crystal	space group	case	functional	mean atomic volume [A^3/atom]	experimental value
rhombohedral Sn₄SSe₃	R3̄m	-3.6% [11̄00] uniaxial strain	hybrid DFT (HSE06)	26.1	-
orthorhombic GaAlN₂	Pmn2₁	-	DFT-PBEsol	10.9	-
tetragonal Li₃Zn	I4/mmm	-	DFT (r2SCAN)	16.4	-
trigonal Zr₆CN₅	P3̄1m	-	DFT-PBEsol	11.9	-
monoclinic Y₆N₃S₂O	C2/m	-	SevenNet-l3i5 (machine-learned potential)	16.7	-
trigonal CdZn₇S₅Se₃	P3m1	-	DFT (r2SCAN)	21.4	-
cubic Mg₃ZnO₄	Pm3̄m	under 20 GPa	DFT-PBEsol	8.6	-
rhombohedral LaAgGa₂	R3̄m	-	DFT (r2SCAN)	22.6	-
hexagonal Pt₂B	P6₃/mmc	-	DFT (LDA)	12.4	-
monoclinic lanthanum zirconate (La₂Zr₂O₇)	C2/m	-	AM05	18.1	La2Zr2O7 (Fd-3m): volume = 14.35 Å³/atom (diffraction)
tetragonal Li₃AgCl₄	I4̄2m	-	DFT (r2SCAN)	21.8	-
β-silicon nitride	-	under 6 GPa	GFN1-xTB (tight binding)	11.0	Si3N4 (P63/m) at ambient pressure: volume = 10.40 Å³/atom (295 K, diffraction)
tetragonal SrAuIn₂Ge	I4mm	-	HSE03	24.9	-
tetragonal Pt₂CuAl	I4/mmm	-	PET-OMat-S (machine-learned potential)	14.1	-
KNaZnO2	C2/c	-	SevenNet-0 (machine-learned potential)	15.8	KNaZnO2 (P21/c): volume = 15.13 Å³/atom (diffraction)
tetragonal Mg₂CdZnTe₄	P4̄m2	under 3 GPa	SevenNet-0 (machine-learned potential)	31.3	-
GaTe	R-3m	-	r²SCAN+D3(BJ)	30.5	GaTe (C2/m): volume = 29.94 Å³/atom (diffraction)
tetragonal Cd₃SnS₄	P4/mmm	-	DFT-PBEsol	20.7	-
tetragonal K₂AlTlTe₄	I4̄2m	-	DFT (r2SCAN)	34.4	-
hexagonal HfNb₂	P6̄m2	-	hybrid DFT (HSE06)	19.4	-
rhombohedral Ga₇P₆Sb	R3m	-	hybrid DFT (HSE06)	21.5	-
tetragonal In₃P₂As	P4̄m2	-	PET-OMat-S (machine-learned potential)	27.5	-
anhydrite (calcium sulfate)	Cmcm	-	DFT-PBEsol	12.6	volume = 12.63 Å³/atom (diffraction)
trigonal MgGeSe₂	P3̄m1	-	PET-OMAD-S (machine-learned potential)	21.5	-
Zr3IrRh2Zn3	P-62m	-	DFT (r2SCAN)	16.8	-
Ba3ZnO4	R-3c	-	rigid-ion Morse (force field)	18.9	-
orthorhombic WMo₃Te₈	Imm2	(010) biaxial strain, ε = +1.5%	r²SCAN+rVV10	26.3	-
tetragonal SrYAl₄	I4̄m2	-	optB88-vdW	24.9	-
LaInS2	Pmma	-	DFT-PBEsol	24.0	-
orthorhombic Co₄GaAl₂Sn	Pmmm	-	DFT (r2SCAN)	12.4	-
SrZrAs2O8	C2/m	-	PET-OMAD-S+D3(BJ) (machine-learned potential)	14.6	-
tetragonal LuCoIrGe₂	I4̄m2	-	r²SCAN+SOC	16.2	-